Computed values

C$_{8}$H$_{6}$Br$_{4}$ (space group P$\bar{1}$); r2SCAN+D3(BJ); unit-cell parameter a 4.305 Å; unit-cell parameter b 7.375 Å; c-axis lattice parameter 8.751 Å; calculated density 2.665 g/cm^3; mean nearest-neighbor separation 1.343 Å [experimental value: a = 4.354, b = 7.367, c = 8.714 Å (single crystal, 100 K, single-crystal X-ray diffraction, on the paper's own axes)]
KTlMnSnI$_{6}$ (space group R3); PET-OMat-S (machine-learned potential) (remark: without LO-TO splitting); highest phonon wavenumber at q = 0 (without LO–TO splitting) 117 cm⁻¹
A15 Nb$_{3}$Ir, +2.4% (111) biaxial strain; r2SCAN meta-GGA; density of states N(E) averaged over approximately E$_{F}$ ± 0.2 eV 0.610 states/eV per atom; energy relative to the unstrained structure 19.38 meV/atom; ⟨σ$_{∥}$⟩ (tension positive) 7.655 GPa
NaBiSn$_{2}$O$_{6}$ (space group C2/m); mBJ; m$_{e}$* 0.56 mₑ
C$_{8}$H$_{18}$N$_{2}$O$_{4}$ (space group C2/m); rVV10 (remark: doubtful); reciprocal of the direction-averaged inverse hole effective mass 4.163 mₑ
CuAgCdSiSe$_{2}$Te$_{2}$ (space group C2); HSE06 hybrid DFT; calculated energy band gap 1.09 eV
MgCo$_{2}$O$_{3}$ (space group C2/m); DFT (PBEsol); average volume per atom 9.2 Å³/atom
TiNiGe4 (space group F222); HSE06 hybrid DFT (remark: without LO-TO splitting); highest phonon wavenumber at q = 0 (without LO–TO splitting) 361 cm⁻¹
Mg$_{3}$MoO$_{6}$ (space group C2/m); DFT (PBEsol); average volume per atom 10.5 Å³/atom
SbTe (space group Fm$\bar{3}$m); AM05; density of states N(E) averaged over approximately E$_{F}$ ± 0.2 eV 0.634 states/eV per atom; Fermi velocity averaged over the Fermi surface 13.77 10⁵ m/s
zinc(II) sulfide (ZnS) (space group P3m1); PET-OMat-S+D3(BJ) (machine-learned potential); E$_{form}$ -0.87 eV per atom [experimental value: ZnS (phase not stated): formation enthalpy = -205.98 kJ/mol (298.15 K)]
AlCu$_{6}$ (space group C2/m), using the CoCu$_{6}$ cell parameters; r2SCAN meta-GGA; density of states N(E) averaged over approximately E$_{F}$ ± 0.2 eV 0.270 states/eV per atom
Sc$_{2}$InAgSe$_{4}$ (space group P2/m); DFT-LDA; E$_{form}$ -1.09 eV per atom
Ga$_{2}$Al$_{3}$AsSb$_{4}$ (space group Cm), +2% [010] uniaxial strain; sX-LDA; calculated lowest direct bandgap 0.733 eV
Cu$_{2}$HgSiSeS$_{2}$Te (space group Cm); DFT-LDA; calculated energy band gap 0.19 eV
Pt$_{2}$CuAl (space group P2/m); OFR2; density of states N(E) averaged over approximately E$_{F}$ ± 0.2 eV 0.458 states/eV per atom; Fermi velocity averaged over the Fermi surface 5.002 10⁵ m/s
Be$_{2}$Zn$_{3}$S$_{5}$ (space group R3m), 2.5 GPa; r2SCAN meta-GGA; m$_{e}$* 0.41 mₑ
ordered CdSe$_{0.8}$Te$_{0.2}$ (space group R3m); r2SCAN meta-GGA; average volume per atom 30.1 Å³/atom
silver(II) hexafluoroantimonate (AgSb$_{2}$F$_{12}$) (space group P$\bar{1}$); rVV10 (remark: doubtful: the average over energy may be far from the value at the Fermi level itself, and can even change the other way); density of states N(E) averaged over approximately E$_{F}$ ± 0.4 eV 0.263 states/eV per atom
C4H7BrINS2 (space group Cc), at 6 GPa; PET-OMAD-S+D3(BJ) (machine-learned potential) (remark: without LO-TO splitting); highest phonon wavenumber at q = 0 (without LO–TO splitting) 3116 cm⁻¹
In$_{6}$O (space group R$\bar{3}$m); MACE-MPA-0 (machine-learned potential); average volume per atom 32.7 Å³/atom
In$_{3}$Al$_{4}$AsSb$_{6}$ (space group R3m); PET-OMAD-S (machine-learned potential); bulk modulus K 49 GPa
VPtGe (space group P2$_{1}$/m); r2SCAN meta-GGA; unit-cell parameter a 3.999 Å; unit-cell parameter b 3.424 Å; c-axis lattice parameter 6.445 Å; calculated density 12.18 g/cm^3; mean nearest-neighbor separation 2.548 Å; angle β between the conventional lattice vectors a and c 100.0 °
HfNi$_{6}$Ge$_{6}$ (space group P6/mmm), -1.5% (0001) biaxial strain; HSE06 hybrid DFT; density of states N(E) averaged over approximately E$_{F}$ ± 0.4 eV 0.393 states/eV per atom; energy relative to the unstrained structure 6.135 meV/atom; ⟨σ$_{∥}$⟩ (tension positive) -4.994 GPa